Simulation summary

According to optB88-vdW, trigonal Al₂As₂GaP in P3m1, No. 156 has a computed energy gap of 1.1 eV. According to PBE0, orthorhombic Mo₂Si₆W in C222, No. 21 (+3% isotropic strain within the (010) plane) has a computed energy gap of 1.2 eV. According to HSE06, trigonal SSeZr in P3m1, No. 156 has a computed energy gap of 1.1 eV. Experimentally, SSeZr (alloy, P-3m1) has a band gap of 1.32 eV (optical absorption). At the GW (G0W0 from PBE) level, tetragonal OSZr in P-4m2, No. 115 shows a computed energy gap of 2.2 eV. At the HSE06@PBE level, monoclinic AlGa₃Sb₄ in Cm, No. 8 shows a computed energy gap of 0.7 eV. According to LDA, W2MoO9 in P-3m1 (+3.6% biaxial strain in the (0001) plane, other dimensions held) (remark: doubtful: the gap is so narrow that the bands may be crossed or inverted) has a computed energy gap of 0.1 eV. According to HSE03, PbMnCl6 in Pmma (remark: doubtful: the step to a band edge, which was taken from another method's bands, may not hold here) has a computed energy gap of 0.0 eV. At the GW (G0W0 from PBE) level, cubic Si₇Sn in P-43m, No. 215 shows a computed energy gap of 0.7 eV. At the r²SCAN level, ZrTiC2 in Pmmn shows a computed energy gap of 0.0 eV. According to HSE06, NaCl-type CsI (-3% isotropic strain within the (001) plane) has a computed energy gap of 5.1 eV. In experiments on CsI (B2 (CsCl type), Pm-3m), the band gap is 6.4 eV (at zero pressure). According to GW (G0W0 from LDA), cubic KO₃Ta (-3.6% isotropic strain within the (001) plane) has a computed energy gap of 3.7 eV. Measurements on unstrained KO3Ta (Pm-3m) find a band gap of 3.5 eV (powder, diffuse reflectance). According to r²SCAN, trigonal CdCuO₂ in P3m1, No. 156 has a computed energy gap of 0.0 eV. According to LDA, Ti2SiGe in P-6m2 (-2% biaxial strain in the (11-20) plane) has a computed energy gap of 0.0 eV. At the TPSS level, hexagonal CHf₃N₂ in P6₃22, No. 182 shows a computed energy gap of 0.0 eV. At the rev-vdW-DF2 level, orthorhombic As₂FeS₄ in Pnma, No. 62 (at 3 gigapascals) (remark: doubtful) shows a computed energy gap of 0.5 eV. According to GW (G0W0 from LDA), tetragonal H in I4/mmm, No. 139 ([001] axis strained uniaxially by -1.2%) has a computed energy gap of 14.3 eV. In the lab, unstrained H2 (solid, P63/mmc) shows an optical gap of 11.1 eV (solid hydrogen, absorption edge, approximate). According to r2SCAN+rVV10, trigonal Al₃AsSb₂ in P3m1, No. 156 ([0001]–[1-100] shear strain: +3%) has a computed energy gap of 0.8 eV. According to r²SCAN, hexagonal MoSe₄Sn in P-6m2, No. 187 (constrained to the SnMoS₄ lattice) has a computed energy gap of 0.0 eV. At the PBEsol level, orthorhombic Ni₂PdPt₃Si₃ in Amm2, No. 38 shows a computed energy gap of 0.0 eV. At the PBE level, Hf3TiO8 in Pmm2 shows a computed energy gap of 2.6 eV. At the r²SCAN level, monoclinic CoGe₄NiPd₂ in Pm, No. 6 (at 12 gigapascals) shows a computed energy gap of 0.0 eV. According to TPSS, L12 Ni₃Pt in Pm-3m, No. 221 (at 6 gigapascals) has a computed energy gap of 0.0 eV. At the PBEsol level, orthorhombic Al₄CoCu₂Pt in Cmmm, No. 65 (-2% isotropic strain within the (100) plane) shows a computed energy gap of 0.0 eV. At the HSE06@PBE level, trigonal CaLi₂O₄Si in P3₁21, No. 152 ([0001] axis strained uniaxially by +1.2%) shows a computed energy gap of 6.6 eV.